- CaPtSi [#198]: r2SCAN+D3(BJ)+SOC formation energy -1.05 eV per atom
- Fe4Co3Ni9 [#115]: HSE06 hybrid DFT formation energy -0.24 eV per atom
- CoPdCuSn [#156]: r2SCAN meta-GGA formation energy 0.27 eV per atom
- Cu2BiSbS2F4 [#38]: r2SCAN meta-GGA formation energy -1.41 eV per atom
- Pd4Cu5 [#139]: r2SCAN+rVV10 formation energy -0.08 eV per atom
- Ca4AlSn3 [#140]: r2SCAN meta-GGA formation energy -0.66 eV per atom
- MgPt3 [Cmmm]: DFT (PBEsol) formation energy -0.53 eV per atom; vs observed: MgPt3 (Pm-3m): formation enthalpy = -178 kJ/mol (at 298 K, by solution calorimetry)
- CdZn4O5 [#82]: DFT (PBEsol) formation energy -1.38 eV per atom